Task: estimate the DFT-r2SCAN result for Ca2Mg6Zn3 (P-62m).
Answer: calculated band gap 0.0 eV

Q: What does DFT-HSE06 give for C15H18Cl2O (C2)?
A: The calculated band gap is 5.2 eV.

Q: What does DFT-HSE06 give for La9Ni5O19 (Fmm2)?
A: The calculated band gap is 1.4 eV.

In experiments on VO2 (monoclinic M1, P21/c), the band gap is 0.6 eV.
Task: estimate the r2SCAN+U result for vanadium dioxide (C2/m).
Answer: calculated band gap 0.4 eV

Task: estimate the DFT-HSE06 result for Cs2Ge2S5 (C2/c).
Answer: calculated band gap 3.7 eV

Q: What does DFT-HSE06 give for Ho2ZnS4 (Pnma) (remark: 4f levels left out)?
A: The calculated band gap is 3.3 eV.

Q: What does DFT-HSE06 give for C23H14Br2O (P-1)?
A: The calculated band gap is 3.3 eV.

Q: What does DFT-HSE06 give for Ti4SnN2Se (P-6m2)?
A: The calculated band gap is 0.0 eV.